How well do first-principles methods describe CsH2PO4 (P21)?

### Volume
| source | value | notes |
|---|---|---|
| PBE | 15.51 Å³/atom | calculated |
| PBEsol | 14.43 Å³/atom | calculated |
| r2SCAN | 14.67 Å³/atom | calculated |
| PBE+D3(BJ) | 14.95 Å³/atom | calculated |
| MACE-MPA-0 (machine-learned potential) | 15.63 Å³/atom | calculated |
| r2SCAN+rVV10 | 14.08 Å³/atom | calculated |
| PET-OMat-S (machine-learned potential) | 15.59 Å³/atom | calculated |
| lab | 14.64 Å³/atom | diffraction |

### Highest zone-center phonon (calculated without LO-TO splitting)
| source | value | notes |
|---|---|---|
| PBE | 2737 cm⁻¹ | calculated |
| r2SCAN | 2949 cm⁻¹ | calculated |
| PBEsol | 2385 cm⁻¹ | calculated |
| lab | 2680 cm⁻¹ | 80 K, Raman |